Computed values

| Formula | Space group | System | Method | Result | lab value |
|---|---|---|---|---|---|
| cubic Cu1 Mg1 Zn1 Zr1 | F-43m | - | DFT (r2SCAN) | ρ 6.095 g/cm^3; average nearest-neighbour interatomic distance 2.786 Å; lattice constant a 6.435 Å; average nearest-neighbor distance at the 8-coordinate Zr site 2.786 Å | - |
| triclinic Al2 As5 Ga2 In2 Sb1 | P1 | - | hybrid DFT (HSE06) | ρ 4.969 g/cm^3; average nearest-neighbour interatomic distance 2.506 Å; lattice constant a 7.209 Å; unit-cell parameter b 7.215 Å; lattice constant c 7.218 Å; average bond length from As to its 4 closest atoms 2.533 Å | - |
| orthorhombic Au3 Ca2 Ga1 | Pmm2 | - | DFT (r2SCAN) | ρ 9.225 g/cm^3; average nearest-neighbour interatomic distance 2.776 Å; lattice constant a 3.644 Å; unit-cell parameter b 4.571 Å; lattice constant c 8.006 Å; average nearest-neighbor distance at the 12-coordinate Ca site 3.224 Å | - |
| orthorhombic Mg2 Pb1 S4 Sn1 | Pmm2 | - | hybrid DFT (HSE06) | ρ 4.766 g/cm^3; average nearest-neighbour interatomic distance 2.642 Å; lattice constant a 3.839 Å; unit-cell parameter b 5.661 Å; lattice constant c 8.060 Å; average nearest-neighbor distance at the 6-coordinate S site 2.806 Å | - |
| orthorhombic Cu2 Ta1 Ti3 V2 | Pmm2 | - | DFT (r2SCAN) | ρ 7.863 g/cm^3; average nearest-neighbour interatomic distance 2.492 Å; lattice constant a 4.851 Å; unit-cell parameter b 4.871 Å; lattice constant c 4.947 Å; average bond length from Ti to its 14 closest atoms 2.843 Å | - |
| tetragonal Al1 La1 Si1 | I4_1md | - | DFT (r2SCAN) | ρ 4.670 g/cm^3; average nearest-neighbour interatomic distance 2.718 Å; lattice constant a 4.338 Å; lattice constant c 14.66 Å; average nearest-neighbor distance at the 3-coordinate Al site 2.474 Å | a = 4.306, c = 14.664 Å (single crystal, 150 K, single-crystal X-ray diffraction) |
| tetragonal In2 La5 N2 Sc1 | I4/mmm | - | DFT (r2SCAN) | ρ 6.480 g/cm^3; average nearest-neighbour interatomic distance 2.657 Å; lattice constant a 7.258 Å; lattice constant c 9.701 Å; average bond length from Sc to its 2 closest atoms 2.174 Å; average bond length from La to its 2 closest atoms 2.598 Å | - |
| orthorhombic Co6 Ga3 Nb2 Ti1 | Immm | - | DFT (r2SCAN) | ρ 8.658 g/cm^3; average nearest-neighbour interatomic distance 2.537 Å; lattice constant a 4.160 Å; unit-cell parameter b 5.886 Å; lattice constant c 12.48 Å; average bond length from Ti to its 8 closest atoms 2.539 Å | - |
| BiTeH | P-1 | - | rVV10 | ρ 6.225 g/cm^3; average nearest-neighbour interatomic distance 2.345 Å; lattice constant a 4.336 Å; unit-cell parameter b 4.337 Å; lattice constant c 9.584 Å; average nearest-neighbor distance at the 4-coordinate Bi site 3.157 Å | - |
| BaAg2Zn | R-3m | - | DFT (r2SCAN) | ρ 6.588 g/cm^3; average nearest-neighbour interatomic distance 2.877 Å; lattice constant a 4.642 Å; lattice constant c 16.96 Å; average nearest-neighbor distance at the 14-coordinate Ba site 3.665 Å | - |
| cubic S2 Sn1 | Fd-3m | - | DFT (r2SCAN) | ρ 4.278 g/cm^3; average nearest-neighbour interatomic distance 2.577 Å; lattice constant a 10.43 Å; average nearest-neighbor distance at the 6-coordinate Sn site 2.577 Å | S2 Sn1 (P-3m1): density = 4.5 g/cm³ (288 to 298 K) |
| B1 GaN | - | +1.5% (110) biaxial strain | hybrid DFT (HSE06) | ρ 7.285 g/cm^3; average nearest-neighbour interatomic distance 2.114 Å; minimum first-shell coordination distance d_min of N 2.114 Å; longest N bond length in the first coordination shell 2.136 Å; ε⊥ (normal to the (110) plane) -0.620 % | unstrained GaN (P63mc): density = 6.1 g/cm³ (298 K) |
| rhombohedral Al4 Nb1 | R-3m | - | DFT (r2SCAN) | ρ 3.992 g/cm^3; average nearest-neighbour interatomic distance 2.781 Å; lattice constant a 2.947 Å; lattice constant c 33.33 Å; average nearest-neighbor distance at the 12-coordinate Nb site 2.888 Å | - |
| orthorhombic Ca2 In4 Ni1 Pd1 | Amm2 | - | DFT (r2SCAN) | ρ 6.636 g/cm^3; average nearest-neighbour interatomic distance 2.757 Å; lattice constant a 7.706 Å; unit-cell parameter b 4.382 Å; lattice constant c 10.44 Å; average nearest-neighbor distance at the 9-coordinate Pd site 2.888 Å | - |
| tetragonal Au1 Ba2 Li1 O4 | P4/mmm | - | DFT (PBEsol) | ρ 7.223 g/cm^3; average nearest-neighbour interatomic distance 2.215 Å; lattice constant a 5.814 Å; lattice constant c 3.690 Å; average nearest-neighbor distance at the 2-coordinate Li site 2.089 Å | - |
| tetragonal Al2 Ga2 Y1 | I4/mmm | - | DFT (PBEsol) | ρ 4.821 g/cm^3; average nearest-neighbour interatomic distance 2.668 Å; lattice constant a 4.293 Å; lattice constant c 10.55 Å; average nearest-neighbor distance at the 5-coordinate Al site 2.546 Å | - |
| chalcopyrite CuAlTe2 | - | - | DFT (r2SCAN) | ρ 5.240 g/cm^3; average nearest-neighbour interatomic distance 2.597 Å; lattice constant a 6.042 Å; lattice constant c 12.00 Å; average bond length from Cu to its 4 closest atoms 2.582 Å | density = 5.5 g/cm³ (chalcopyrite), a = 5.96, c = 11.77 Å (chalcopyrite, 298 K) |
| tetragonal Ge1 In1 Na1 O4 | I-4 | - | DFT (r2SCAN) | ρ 4.045 g/cm^3; average nearest-neighbour interatomic distance 1.881 Å; lattice constant a 5.039 Å; lattice constant c 8.876 Å; average nearest-neighbor distance at the 4-coordinate In site 2.043 Å | - |
| Sc4Au6CuPd | I4mm | - | DFT (r2SCAN) | ρ 11.96 g/cm^3; average nearest-neighbour interatomic distance 2.820 Å; lattice constant a 4.946 Å; lattice constant c 17.39 Å; average nearest-neighbor distance at the 10-coordinate Pd site 2.848 Å | - |
| 2H-CuAlO2 | P6_3/mmc | - | DFT (r2SCAN) | ρ 5.138 g/cm^3; average nearest-neighbour interatomic distance 1.875 Å; lattice constant a 2.843 Å; lattice constant c 11.32 Å; average bond length from Cu to its 2 closest atoms 1.866 Å | a = 2.858, c = 11.293 Å (diffraction); CuAlO2 (delafossite, R-3m): density = 5.06 g/cm³ |
| RbSnP | P3m1 | - | DFT (r2SCAN) | ρ 4.103 g/cm^3; average nearest-neighbour interatomic distance 2.878 Å; lattice constant a 4.044 Å; lattice constant c 6.720 Å; average nearest-neighbor distance at the 3-coordinate Rb site 3.336 Å | - |
| orthorhombic S1 Se2 Y2 | Immm | - | DFT (r2SCAN) | ρ 4.378 g/cm^3; average nearest-neighbour interatomic distance 2.798 Å; lattice constant a 3.986 Å; unit-cell parameter b 5.672 Å; lattice constant c 12.34 Å; average nearest-neighbor distance at the 6-coordinate Y site 2.820 Å | - |
| monoclinic Hf3 O8 Sn1 | P2 | - | DFT (r2SCAN) | ρ 8.902 g/cm^3; average nearest-neighbour interatomic distance 2.035 Å; lattice constant a 4.883 Å; unit-cell parameter b 5.728 Å; lattice constant c 5.217 Å; ∠(a, c) of the conventional cell 90.51 ° | - |
| PtPd3 | P-6m2 | - | DFT (r2SCAN) | ρ 14.21 g/cm^3; average nearest-neighbour interatomic distance 2.753 Å; lattice constant a 2.753 Å; lattice constant c 9.156 Å; shortest interatomic distance involving Pt 2.753 Å | - |
| tetragonal Ag2 Ca3 Cu1 | P4/mmm | - | DFT (r2SCAN) | ρ 4.609 g/cm^3; average nearest-neighbour interatomic distance 3.132 Å; lattice constant a 3.624 Å; lattice constant c 10.96 Å; average nearest-neighbor distance at the 8-coordinate Cu site 3.091 Å | - |
| rhombohedral Mg2 Zn3 | R-3m | - | DFT (PBEsol) | ρ 4.702 g/cm^3; average nearest-neighbour interatomic distance 2.759 Å; lattice constant a 3.014 Å; lattice constant c 32.95 Å; average nearest-neighbor distance at the 12-coordinate Zn site 2.895 Å | - |
| CaAl4O7 | C2/c | - | DFT (r2SCAN) | ρ 2.897 g/cm^3; average nearest-neighbour interatomic distance 1.795 Å; lattice constant a 12.86 Å; unit-cell parameter b 8.876 Å; lattice constant c 5.449 Å; ∠(a, c) of the conventional cell 106.5 ° | density = 2.91 g/cm³ (monoclinic), a = 12.894, b = 8.89, c = 5.449 Å (powder, X-ray diffraction, on the paper's own axes) |
| Sr5S4Te | I4/m | - | DFT (r2SCAN) | ρ 3.890 g/cm^3; average nearest-neighbour interatomic distance 2.988 Å; lattice constant a 9.762 Å; lattice constant c 6.217 Å; average bond length from S to its 6 closest atoms 3.071 Å | - |
| tetragonal Ag2 Ca1 Se4 Sn1 | I-42m | - | DFT (r2SCAN) | ρ 4.887 g/cm^3; average nearest-neighbour interatomic distance 2.615 Å; lattice constant a 6.416 Å; lattice constant c 11.40 Å; average nearest-neighbor distance at the 4-coordinate Ca site 2.879 Å | - |
| GaAlN2 | P3m1 | - | DFT (r2SCAN) | ρ 4.742 g/cm^3; average nearest-neighbour interatomic distance 1.906 Å; lattice constant a 3.145 Å; lattice constant c 5.097 Å; shortest interatomic distance involving Ga 1.934 Å | - |
| tetragonal Sc1 Sn1 Zn2 | P4/mmm | - | DFT (r2SCAN) | ρ 6.694 g/cm^3; average nearest-neighbour interatomic distance 2.936 Å; lattice constant a 4.152 Å; lattice constant c 4.236 Å; average nearest-neighbor distance at the 12-coordinate Zn site 2.956 Å | - |
| rhombohedral Fe3 Pt1 | R-3m | - | DFT (r2SCAN) | ρ 11.44 g/cm^3; average nearest-neighbour interatomic distance 2.546 Å; lattice constant a 2.715 Å; lattice constant c 24.73 Å; average nearest-neighbor distance at the 12-coordinate Fe site 2.638 Å | - |